FeTaO4 (C2/m) was studied in DFT-PBEsol, where its formation energy from the elements equals -2.27 eV/atom.
A neutral calcium-site vacancy (6-fold site) in Ca4PSbO (I4mm, tetragonal) (35-atom supercell, elemental reference states) was studied in DFT-PBE (remark: doubtful: it includes the strain energy of another functional's geometry), where its E_form equals 3.79 eV.
Within DFT-PBEsol, a (11-20) slab of Li2Si (R-3m, rhombohedral) (film 4.3 angstroms in thickness) is found to have a calculated bandgap of 0.00 eV.
Within r²SCAN+D3(BJ), an ultrathin sheet of PdNb2S6 (C2/m, monoclinic) (1-layer slab) is found to have a workfunction of 5.70 eV.
A (11-20) slab of InGaAsP (P3m1, trigonal) (film 8.3 angstroms in thickness) was studied in PBE0@PBE, where its calculated bandgap equals 2.62 eV.
Within HSE06@PBE, PbGeS3 (P21/c, monoclinic) is found to have a calculated bandgap of 2.50 eV. When PbGeS3 (P21/c) is measured, the band gap is 2.4 eV (monoclinic).
A neutral nickel-site vacancy (site 1 of 3) in Ti4PtNi3Si4 (Pm, monoclinic) (24-atom supercell, elemental reference states) was studied in DFT-r2SCAN, where its E_form equals 2.48 eV.
Within DFT-PBE, a (100) slab of PtNiGe (I-4m2, tetragonal) (film 7.7 angstroms in thickness) is found to have a surface formation energy of 1.30 J m-2.
TiPt2S2Se4 (P3m1) was studied in DFT-r2SCAN (remark: doubtful: it includes the strain energy of another functional's geometry), where its formation energy from the elements equals -0.73 eV/atom.
ordered Mg0.5Zn0.5O (P-4m2, tetragonal) was studied in DFT-PBE, where its unit-cell parameter a equals 3.282 Å and its length of lattice vector c equals 4.548 Å.
Within DFT-PBE, Lu2GaAlO6 (R3) (remark: doubtful) is found to have an average distance d_avg from Lu to the 6 nearest atoms of 2.266 Å.
A neutral silicon-on-carbon antisite defect (site 5 of 6) in SnSi5C6 (P3m1, trigonal) (48-atom supercell, elemental reference states) was studied in PW91 (remark: doubtful: it includes the strain energy of another functional's geometry), where its E_form equals 4.32 eV.
Within DFT-PBE, the (11-20) surface of Al2CS (R3m) (10.2 Å film) (remark: doubtful: it includes the strain energy of another functional's geometry) is found to have a surface formation energy of 1.03 J m-2.
Within MACE-MPA-0 (machine-learned potential), SiGe3O8 (C2) is found to have a V/N of 15.9 A^3/atom.
Within PBE+D3(BJ), an ultrathin sheet of beta-indium monoselenide (2-layer slab) is found to have a cleavage energy of 0.30 J m-2.
GdCo5 (P6/mmm, hexagonal) was studied in WC (remark: not the ground state), where its magnetization M equals 2.30 μ_B/atom. Experimentally, it has a saturation moment per atom of 0.217 μB.
A film, in (110) orientation, of ordered Sc0.5In0.5N (~9 Å thick ({100} of the parent cubic lattice)) was studied in DFT-r2SCAN, where its electron affinity equals 3.43 eV.
A (001) slab of α-Sr2VO4 (film 18.9 angstroms in thickness) was studied in AM05, where its workfunction equals 1.24 eV.
Within DFT-PBEsol, a (001) slab of Nb2VCN2 (I4/mmm, tetragonal) (film 6.7 angstroms in thickness) is found to have an electronic density of states near the Fermi level (within about 0.2 eV) of 0.626 states/eV per atom.
fcc cobalt was studied in DFT-PBEsol, where its V/N equals 10.4 A^3/atom. In the lab, it shows a volume of 11.13 Å³/atom (diffraction).
Within DFT-PBEsol, a gallium substitutional on carbon (site 2 of 2) in GeC3O8 (C2, monoclinic) (substitution level 1/6) is found to have a total magnetization of the cell of 1 Bohr magnetons and a largest atomic spin magnetic moment of 0.144 Bohr magnetons.
A (010) slab of Sr3P4 (Fdd2, orthorhombic) (film 4.3 angstroms in thickness) was studied in DFT-PBEsol, where its ionization potential (IP) equals 3.28 eV.
A neutral oxygen-site vacancy (site 7 of 8) in ordered Mg0.25Zn0.75O (P3m1, trigonal) (cell size N_atoms = 48) was studied in vdW-DF, where its calculated largest Eg near the Fermi energy equals 1.501 eV and its calculated electronic gap between occupied and empty levels equals 1.501 eV. Experiment gives Mg0.25Zn0.75O (alloy, wurtzite, P63mc) a band gap of 3.8 eV (film, 300 K, optical absorption).
Within DFT-r2SCAN, a neutral germanium-site vacancy in A15 Ta3Ge (Pm-3n, cubic) (supercell of 32 atoms, under tantalum-rich conditions) is found to have an E_form of 3.89 eV.
The (11-20) surface of α-GeTe (R3m) (10.4 Å film) was studied in DFT-r2SCAN, where its ionization potential (IP) equals 4.94 eV.
A carbon substitutional on boron in AlB2-type vanadium diboride (substitution level 1/16) was studied in DFT-PBEsol, where its unit-cell parameter a equals 2.964 Å, its length of lattice vector c equals 3.004 Å, its average bond length at the dopant site (3 nearest neighbors) equals 1.670 Å and its relative change in volume per atom equals -0.588 %.
Within WC, a nickel substitutional on cobalt in CaF2-type cobalt disilicide (substitution level 1/8) is found to have an electronic density of states near the Fermi level (within about 0.4 eV) of 0.333 states/eV per atom.
MnFeNi2Pt4 (I4/mmm, tetragonal) was studied in PET-OMat-S (machine-learned potential), where its incompressibility equals 146 GPa.
A neutral hydrogen interstitial in TiAl4 (Immm, orthorhombic) (cell size N_atoms = 35) was studied in DFT-PBE, where its largest host-atom relaxation distance equals 0.103 Å.
Within DFT-PBE, an ultrathin sheet of Hf2ZrS5Se (Cm, monoclinic) (1-layer slab) is found to have an ionization potential (IP) of 6.27 eV.
Within PET-OMAD-S (machine-learned potential), Cd3Zn2S2Se3 (Cm, monoclinic) is found to have a lowest zone-center optical phonon frequency (negative if imaginary) of 39.26 cm-1.
Within DFT-PBEsol, a neutral tellurium-site vacancy in Sc6GaTe2 (P-62m, hexagonal) (27-atom supercell, elemental reference states) is found to have an E_form of 4.27 eV.